According to TASK, Ni3PtCo2 (No. 156) (-3.6% biaxial strain parallel to (0001)) has a magnetic moment per atom of 1.0 μ_B/atom.
According to MGGAC, Ni3CoPtFe5 (No. 99) (+0.8% biaxial strain parallel to (001)) has a magnetic moment per atom of 1.9 μ_B/atom.
According to MVS, Co4RuSi5 (No. 65) has a magnetic moment per atom of 0.3 μ_B/atom.
According to LDA, Al3Fe2Ce (No. 191) (remark: not the ground state) has a magnetic moment per atom of 0.2 μ_B/atom.
At the AM05 level, AlGaPd2Co2Re2 (No. 115) shows a magnetic moment per atom of 0.4 μ_B/atom.
At the HSE06 level, Hf2CuCeN4 (No. 63) shows a magnetic moment per atom of 0.1 μ_B/atom.
At the rVV10 level, TiCr2AlC2 (P63/mmc) shows a magnetic moment per atom of 0.2 μ_B/atom.
According to PBEsol, Mg3Co2Mn (No. 123) (in the unit cell of MnCo2Tl3) has a magnetic moment per atom of 1.0 μ_B/atom.
At the BEEF-vdW level, Fe4Ge (No. 87) (parallel spins) shows a magnetic moment per atom of 1.7 μ_B/atom.
According to r2SCAN, Mn2NbTi (No. 123) (remark: doubtful) has a magnetic moment per atom of 0.4 μ_B/atom.
At the r2SCAN level, VPd5 (Cmmm) (-0.8% biaxial strain in the (100) plane) shows a magnetic moment per atom of 0.2 μ_B/atom.
According to PBEsol, Al4Fe5Cr (No. 123) has a magnetic moment per atom of 0.1 μ_B/atom.
According to r2SCAN, Cu2USi2 (No. 129) (+2% biaxial strain parallel to (100)) has a magnetic moment per atom of 0.5 μ_B/atom. As measured, Cu2USi2 (I4/mmm) has a net moment of 0.35 μB/atom (at 2 K, by magnetisation measurements, on a single crystal).
According to LDA, Pt3Mn3Fe (No. 1) has a magnetic moment per atom of 0.0 μ_B/atom.
At the vdW-DF2 level, CrHf5N6 (No. 12) (remark: not the ground state) shows a magnetic moment per atom of 0.2 μ_B/atom.
At the MS-B86bl level, H2Mn2O3 (No. 164) (in the unit cell of H2Zn2O3) shows a magnetic moment per atom of 1.4 μ_B/atom.